Calculated properties

Within r2SCAN+rVV10, Cs4CdP2 (R-3m) is found to have an average volume per atom of 44 Å3/atom.

Within PBEsol, CrLi4F7 (#216) is found to have a bandwidth W of the frontier d manifold of 0.11 eV, a largest hopping integral in the frontier d bands of 0.014 eV and a variation in orbital energy among the frontier d orbitals of 0.00 eV.

Measurements on BeSe (sphalerite, F-43m) find a density of 4.315 g/cm³. Measurements on BeSe (zincblende, F-43m) find a smallest direct gap of 5.5 eV (direct gap at zone centre). BeSe (beryllium selenide) (#160) was studied in HSEsol, where its calculated direct band gap equals 5.08 eV and its ρ_calc equals 4.36 g/cc.

Ba3MgTa2O9 (barium magnesium tantalum oxide) (#164) was studied in PBE, where its calculated direct band gap equals 3.57 eV.

Fe2PbNaO6 (#225) was studied in r²SCAN, where its average volume per atom equals 11 Å3/atom.

Within PBE, CuCd2P2O8 (#2) is found to have an E_f of -1.7 eV atom⁻¹.

NaMg4N3 (R-3m) was studied in r2SCANh, where its calculated bandgap equals 2.1 eV.

chalcopyrite zinc silicon diphosphide (#122) was studied in HSE06, where its magnetic moment per atom equals 0.0 μB per atom.

TaLuSr2O6 (#12) was studied in HSE06, where its calculated direct band gap equals 5.43 eV, its ρ_calc equals 7.54 g/cc and its signed distance to the hull of all other phases (positive above) equals 6 meV per atom.

Experiment gives Mg2PN3 (Cmc21) a volume of 10.87 Å³/atom (diffraction). Mg2PN3 (Cmc21) was studied in PBE, where its average volume per atom equals 11 Å3/atom.

Within r²SCAN, YAlO3 (yttrium monoaluminate) (#140) is found to have a magnetic moment per atom of 0.0 μB per atom.

Within r²SCAN, Ba2AlPaO6 (Fm-3m) is found to have a ρ_calc of 7.37 g/cc, a signed distance to the hull of all other phases (positive above) of 12 meV per atom and a cohesive energy of 6.59 eV atom⁻¹.

MgI2O8 (P2) was studied in r²SCAN, where its E_f equals -0.6 eV atom⁻¹.

PdScP (#62) was studied in r²SCAN, where its ρ_calc equals 6.40 g/cc, its cohesive energy equals 5.17 eV atom⁻¹ and its density of states at the Fermi energy equals 0.033 per eV per atom.

Within HSE06, CuLa2RbS6 (#12) is found to have a calculated direct band gap of 2.34 eV.

Within PBE, Ir3Y2Si5 (#72) is found to have a magnetic moment per atom of 0.0 μB per atom.

GdPt3 (Pm-3m) was studied in PBE, where its bulk modulus B_0 equals 166 GPa.

Within r2SCAN+U, BiCoO3 (bismuth cobaltate) (#14) is found to have a ρ_calc of 9.20 g/cc, a signed distance to the hull of all other phases (positive above) of 102 meV per atom and a density of states at the Fermi energy of 0.47 per eV per atom.

Within r2SCAN+rVV10, NbLiN2 (#43) is found to have a ρ_calc of 5.27 g/cc, a signed distance to the hull of all other phases (positive above) of -39 meV per atom and a cohesive energy of 5.68 eV atom⁻¹.

Within r2SCAN+rVV10, Na3KCl4 (#221) is found to have an average volume per atom of 24 Å3/atom.

Within r2SCAN+rVV10, KSiF5·H2O (#8) is found to have an average volume per atom of 11 Å3/atom.

Measurements on Mg2SiO4 (Fd-3m) find a density of 3.559 g/cm³ (ringwoodite (γ), single crystal). Within r²SCAN, Mg2SiO4 (dimagnesium silicate) (#227) is found to have a ρ_calc of 3.57 g/cc, a signed distance to the hull of all other phases (positive above) of 55 meV per atom and a cohesive energy of 5.80 eV atom⁻¹.

Co4K3O8 (#99) was studied in r2SCAN+U, where its ρ_calc equals 3.52 g/cc and its density of states at the Fermi energy equals 0.249 per eV per atom.

Within r²SCAN, NiLaAsO6 (#149) is found to have a calculated direct band gap of 1.63 eV.